DFT results

lithium nickel oxide (I4$_1$/amd), Ge atom occupying a Ni lattice site, Ge doping level: 25% / GGA-PBE / unit cell dimension a 4.043 angstrom / unit cell dimension c 8.435 angstrom / mean dopant-site bond length (CN = 6) 1.935 angstrom / per-atom volume change ΔV/V$_0$ 3.007 %
As$_3$Ga$_2$In$_4$P$_3$ (Cm), neutral P vacancy (site 3 of 3), pure-element reservoirs, 36-atom supercell / LDA (remark: doubtful: it includes the strain energy of another functional's geometry) / E$_{form}$ 2.52 eV
ordered InP$_{0.5}$Sb$_{0.5}$ (P3m1), neutral Sb on the In site (next to 1 P and 3 Sb), periodic cell with 36 atoms / GGA-PBE (remark: doubtful) / M$_{tot}$ per cell 0.498 μ_B / largest on-site spin moment 0.076 μ_B
AlInO$_3$(100) surface (C2/m), 6.3 Å thick / GGA-PBEsol / surface formation energy 0.46 J/m2
hcp Au (P63/mmc), (10-10) surface, 15.1 Å film / GGA-PBE / surface formation energy 0.71 J/m2 [experiment: Au (fcc, Fm-3m): mean surface energy 1.4 J/m²]
Al$_3$As$_2$P (Imm2), C atom occupying a P lattice site, substitution level 1/5 / LDA / unit cell dimension a 3.876 angstrom / b-axis length 11.67 angstrom / unit cell dimension c 5.518 angstrom / mean dopant-site bond length (CN = 4) 1.975 angstrom / per-atom volume change ΔV/V$_0$ -3.634 %
Ga$_2$InN$_3$(100) surface (Cmc2$_1$), 5.0 Å thick / HSE06@PBE / ionization energy 6.75 eV
ordered Sn$_{0.25}$Si$_{0.75}$O$_2$ (P2) / MACE-MPA-0 (machine-learned potential) / transverse elastic wave velocity in the polycrystal 5.397 km s⁻¹ / Debye temperature (elastic) 861.3 K
MgO$_3$Os (R$\bar{3}$c) / GGA-PBE / bulk modulus B$_0$ 200 GPa
rhombohedral antimony(0001) surface (R$\bar{3}$m), 14.7 Å thick / LDA / work function φ 4.50 eV [experiment: Sb (rhombohedral, R-3m): work function 4.6 eV]
sinoite (disilicon dinitride oxide), (010)-oriented surface, 5.5 Å thick / GGA-PBE / surface formation energy 2.00 J/m2
ordered Sn$_{0.5}$Si$_{0.5}$O$_2$ (C222$_1$), neutral Si vacancy, periodic cell with 24 atoms / GGA-PBE / M$_{tot}$ per cell 4 μ_B / largest on-site spin moment 0.920 μ_B
AgCuTi$_2$(110) surface (P4mm), 6.7 Å thick / GGA-PBEsol / N(E) within ~0.2 eV of E$_F$ 1.137 states/eV per atom
Mg$_2$Ni (I4/mcm) / MACE-MPA-0 (machine-learned potential) / ΔH$_f$ -0.17 eV per atom [experiment: Mg2Ni (P6222): formation enthalpy -36.3 kJ/mol (calorimetry)]
silver ferrite (R$\bar{3}$m), Mn atom occupying a Fe lattice site, Mn doping level: 14.3% / GGA-PBEsol / unit cell dimension a 2.821 angstrom / unit cell dimension c 18.89 angstrom / mean dopant-site bond length (CN = 6) 1.918 angstrom / per-atom volume change ΔV/V$_0$ 0.315 %
Hf2ZrSe6 (C2/m), sheet, 2 layers / HSE06@PBE / E$_{vac}$ − E$_{CBM}$ 4.74 eV
AgCrTe$_2$ (R3m) / GGA-PBE / cell volume per atom 26.5 Å³/atom
ordered Cd$_{0.5}$Zn$_{0.5}$F$_2$(100) surface (Cmmm), 13.9 Å thick / GGA-PBE / ionization energy 8.35 eV
CoP2 (P21/c), (010) surface, 11.1 Å film / r2SCAN0 (remark: doubtful: the step to a band edge, which was taken from another method's bands, may not hold here) / calculated VBM–CBM gap 1.21 eV [experiment: bulk CoP2 (P21/c): band gap 0.34 eV (powder, temperature dependence of resistivity)]
Cd$_2$S$_2$SeZn(100) surface (I$\bar{4}$m2), 6.1 Å thick / GGA-PBEsol / mean nearest-neighbor separation 2.417 angstrom / geometric slab thickness excluding atomic radii 4.656 angstrom / shortest interatomic distance 2.291 angstrom
ClFHNa(11$\bar{2}$0) surface (R3m), 6.1 Å thick / GGA-PBE / surface formation energy 0.13 J/m2
ordered PbS$_{0.5}$Se$_{0.5}$ (R$\bar{3}$m), neutral Se vacancy, periodic cell with 28 atoms / HSEsol / calculated largest energy gap near the Fermi level 0.693 eV / calculated ε(lowest unoccupied) − ε(highest occupied) 0.693 eV [experiment: undoped PbS0.5Se0.5 (alloy, Fm-3m): band gap 0.33 eV (300 K)]
Ni$_5$Pd(001) surface (P2/m), 6.1 Å thick / GGA-PBEsol / N(E) within ~0.2 eV of E$_F$ 1.912 states/eV per atom / near-E$_F$ spin polarization -83.95 % / largest on-site spin moment 0.744 μ_B
ordered WGe$_{0.25}$Si$_{1.75}$ (Amm2), neutral Si vacancy (site 4 of 5), pure-element reservoirs, 36-atom supercell / GGA-PBEsol / E$_{form}$ 2.71 eV